Simulation summary

At the r²SCAN+D3(BJ)-ATM level, a sheet of monoclinic MoVS₃Se in Pm (1 layer) shows a cleavage energy Ecl of 0.36 J m-2.
At the r2SCAN level, V6CrRu in P4/mmm shows a cell length a of 4.176 Å, a unit-cell edge length c of 5.922 Å, a calculated density of 7.374 g/cc, a mean nearest-neighbour (NN) spacing of 2.553 Å and an average distance from Ru to its 8 nearest neighbors of 2.574 Å.
According to HSE06, a neutral yttrium-on-gallium antisite in tetragonal YCu₂Ga₂ in I4/mmm (25-atom cell) has a density of electronic states g(E) within roughly 0.4 eV on either side of the Fermi level of 0.400 states/eV per atom.
At the BEEF-vdW level, α-NdB₃O₆ (remark: doubtful: it includes the strain energy of another functional's geometry) shows a ΔHf of -2.74 eV atom⁻¹.
At the PBEsol level, a neutral yttrium-site vacancy in cubic Y₃Fe₄Si₄ in I-43m (33-atom cell) shows a density of electronic states g(E) within roughly 0.4 eV on either side of the Fermi level of 0.922 states/eV per atom.
According to r²SCAN+SOC, Pb substituting for In in InTe in Fm-3m (1 in 16) (remark: doubtful: it includes the strain energy of another functional's geometry) has a substitution energy E_sub of 0.12 eV.
According to MACE-MPA-0 (machine-learned potential), the (0001) surface of Sc2Pd2Sn in R-3m (4.9 Å film) has a surface energy per unit area of 1.11 J m-2.
At the PBEsol level, an iodine dopant on a sulfur site (site 3 of 3) in orthorhombic Cd₆S₅Se in Pmmm (1 in 20) shows a density of electronic states g(E) within roughly 0.4 eV on either side of the Fermi level of 0.052 states/eV per atom.
According to LAK, monoclinic Cs₄Sb₂O₅ in Cm has an orientationally averaged effective hole mass (harmonic average) of 1.899 m_e.
According to r²SCAN+SOC, the (10-10) surface of TiRuP in P-62m (10.7 Å film) has a computed band gap of 0.00 eV. Experimentally, bulk TiRuP (P-62m) has a band gap of 0 eV (a metal, no gap).
According to HSE06, the (101) surface of BaCaGa in P4/nmm (4.3 Å film) has a computed band gap of 0.00 eV.
According to r2SCAN, a neutral molybdenum-site vacancy (14-fold site) in tetragonal Ta₂Mo₃ in I4/mmm (25-atom cell) has a maximum atomic displacement in the host lattice of 0.052 Å.
At the N12 level, Se substituting for In in chalcopyrite CuInS2 in I-42d (1 in 8) (remark: doubtful: it includes the strain energy of another functional's geometry) shows a substitution energy E_sub of 3.06 eV.
According to rev-vdW-DF2, monoclinic Ta₄Te₅S₃ in Pm has a ΔHf of -0.65 eV atom⁻¹.
At the HSE06 level, orthorhombic Tl₂LiAgI₂Cl₂ in Pmm2 shows a computed band gap of 2.79 eV.
At the MGGAC level, orthorhombic Pb₃SeTe₂(001) surface in Immm (13.4 Å film) shows an ionisation energy of 5.02 eV.
According to r²SCAN+rVV10, Fe3Pt4Ni2 in C2/m has a density of electronic states g(E) within roughly 0.2 eV on either side of the Fermi level of 0.600 states/eV per atom, an electron spin polarization in an energy window around EF of -56.92 % and a max. atomic spin moment ms of 3.385 μ_B.
At the SG4 level, B substituting for Ge in SrCu2GeSe4 in Ama2 (1 in 4) shows a substitution energy E_sub of 0.90 eV.
According to MS-PBEl, the (100) surface of Ag2Al in P4/nmm (5.7 Å film) has a work function Φ of 4.33 eV.
According to PBEsol, Re substituting for Ge in LiNbO3-type ZnGeO3 in R3c (1 in 8) has a substitution energy E_sub of 1.91 eV.
At the vdW-DF level, orthorhombic Cs₂MgSi in Cmcm shows a ΔHf of -0.16 eV atom⁻¹.
At the vdW-DF-cx level, Ta2W3 in R-3m shows a computed band gap of 0.00 eV.
At the PET-MAD-S 1.6 (machine-learned potential) level, orthorhombic Sr₂Zn₃(110) surface in Cmce (9.9 Å film) shows a surface energy per unit area of 0.59 J m-2.
At the r2SCAN level, a zinc dopant on an iridium site in tetragonal VIr (1 in 16) shows a density of electronic states g(E) within roughly 0.4 eV on either side of the Fermi level of 0.900 states/eV per atom.
At the WC level, rhombohedral Na₂TaNbO₆ in R3 (remark: doubtful: it includes the strain energy of another functional's geometry) shows a formation energy referenced to the R3c phases of NaTaO₃ and NaNbO₃ of 1.881 meV atom⁻¹.
According to HSE06, a sheet of HfZrS₂Te₂ has an EA of 4.83 eV.
According to rev-vdW-DF2+U, a chlorine dopant on a sulfur site (site 4 of 6) in monoclinic Cd₂HgZn₃S₆ in Pm (8.33% Cl) has a computed largest gap near EF of 0.836 eV and a computed energy of the lowest unoccupied state relative to the highest occupied state of 0.000 eV.
At the HSE06 level, a lead dopant on a tin site (next to 2 Si and 2 Sn) in monoclinic Sn₄Ge₃Si₅ in Pm (1 in 8) (remark: doubtful: it includes the strain energy of another functional's geometry) shows a substitution energy E_sub of 0.64 eV.
At the HSE06 level, a chlorine dopant on a sulfur site (next to 1 Ca and 3 Mo) in rhombohedral CaMo₆S₈ in R-3 (1 in 16) (remark: doubtful: it includes the strain energy of another functional's geometry) shows a substitution energy E_sub of -0.46 eV.
At the HSE06 level, a (110) film of MgCo₃Al₂ (about 8 Å thick, with Tl for the outermost Al) shows a density of electronic states g(E) within roughly 0.2 eV on either side of the Fermi level of 0.237 states/eV per atom, an electron spin polarization in an energy window around EF of 12.65 % and a max. atomic spin moment ms of 1.962 μ_B.
At the PBEsol level, tetragonal TiCo₃Al₂(110) surface in P4/mmm (8.2 Å film) shows a net spin moment of 0.00 μB/atom.
At the PBEsol level, triclinic CdSnGePAs in P1 shows a density of electronic states g(E) within roughly 0.4 eV on either side of the Fermi level of 0.130 states/eV per atom.